formula & space group & system & measured & theory & average volume per atom [A^3/atom] \\
\hline
InAlPAs & P3m1 & - & - & PBEsol & 24.1 \\
Si$_{5}$C$_{4}$Ge & Imm2 & biaxial ε$_{∥}$ = -2.25%, (001) plane & - & r2SCAN & 11.6 \\
YBaAs & I4/mmm & biaxial ε$_{∥}$ = +2%, (110) plane & - & AM05 & 28.3 \\
MgBaLi$_{2}$P$_{2}$O$_{8}$ & P$\bar{3}$ & - & - & PBE & 11.5 \\
Al$_{5}$Cu$_{4}$Ag & C2/m & - & - & PBE+D3(BJ) & 14.4 \\
ZrSi$_{2}$O$_{6}$ & C222 & biaxial ε$_{∥}$ = +1.2%, (001) plane & - & SevenNet-0 (machine-learned potential) & 17.8 \\
La3GdPt4Bi4 & P-43m & +0.75% uniaxial strain along [001] & - & PBE & 27.8 \\
tin dioxide & P6$_{2}$22 & - & SnO2 (P42/mnm): volume = 11.91 Å³/atom (diffraction) & AM05 & 22.8 \\
ZnCd$_{5}$S$_{6}$ & R3 & biaxial ε$_{∥}$ = -3%, (0001) plane & - & PBEsol & 23.0 \\
ZrVCN & P4/mmm & - & - & PET-MAD-S 1.6 (machine-learned potential) & 11.0 \\
ZrNbO$_{4}$ & P$\bar{4}$m2 & biaxial ε$_{∥}$ = +1.5%, (100) plane & - & PET-OMat-S (machine-learned potential) & 11.5 \\
LiNbO3-type MgTiO3 & R3c & - & MgTiO3 (R-3): volume = 10.26 Å³/atom (diffraction) & rigid-ion Morse (force field) & 10.3 \\
AuBiH$_{2}$F$_{2}$ & R3m & - & - & PBE+D3 & 15.0 \\
cubic cadmium telluride & - & -0.5% uniaxial deformation along [111] & unstrained CdTe (F-43m): volume = 34.01 Å³/atom (diffraction) & PBE & 36.7 \\
Al$_{2}$Zr$_{4}$CN & P$\bar{3}$m1 & -3% uniaxial deformation along [11$\bar{2}$0] & - & PBEsol & 16.3 \\
CuSnO$_{2}$ & P4mm & - & - & rev-vdW-DF2 & 15.5 \\
cubic WCdSr$_{2}$O$_{6}$ & - & - & - & r2SCAN & 13.9 \\
cubic cadmium selenide & F$\bar{4}$3m & - & CdSe (P63mc): volume = 28.05 Å³/atom (diffraction) & LDA & 27.5 \\
WTaS$_{4}$ & P$\bar{6}$m2 & - & - & rev-vdW-DF2 & 18.7 \\
cubic strontium titanate & Pm$\bar{3}$m & biaxial ε$_{∥}$ = -1.6%, (001) plane & unstrained SrTiO3 (Pm-3m): volume = 11.91 Å³/atom (diffraction) & PET-OMat-S (machine-learned potential) & 12.0 \\
Cd$_2$HfZrO$_6$ & P4/mmm & - & - & PBE & 14.0 \\
Mo$_{5}$TaN$_{6}$ & C2/m & - & - & PBEsol & 9.9 \\
SiSn & Pmma & - & - & GFN1-xTB (tight binding) & 26.9 \\
GaBAsP & R3m & +1.5% uniaxial strain along [1-100] & - & rev-vdW-DF2 & 17.3 \\
BaSe3 & P-421m & +2.25% biaxial strain in the (001) plane & unstrained BaSe3 (P-421m): volume = 28.15 Å³/atom (diffraction) & PET-OMAD-S (machine-learned potential) & 27.8 \\
Al$_{3}$InSb$_{4}$ & Pmm2 & biaxial ε$_{∥}$ = -1.5%, (100) plane & - & PBE+D3(BJ) & 30.1 \\
AuTeI & P21/c & -1.5% biaxial strain in the (010) plane & unstrained AuTeI (P21/c): volume = 32.36 Å³/atom (diffraction) & PBE+D3(BJ) & 31.3 \\
2H delafossite copper gallium oxide & - & - & CuGaO2 (R-3m): volume = 11.32 Å³/atom (diffraction) & MACE-MPA-0 (machine-learned potential) & 11.5 \\
AlScGdN$_{3}$ & Imm2 & - & - & LDA & 11.4 \\
HfCo$_{2}$Si$_{2}$ & I4/mmm & P = 12 GPa & - & PBE & 12.7 \\
Al$_{3}$InO$_{6}$ & R$\bar{3}$ & - & - & MACE-MPA-0+D3(BJ) (machine-learned potential) & 10.5 \\
GaBSb$_{2}$ & P3m1 & - & - & LDA & 22.4 \\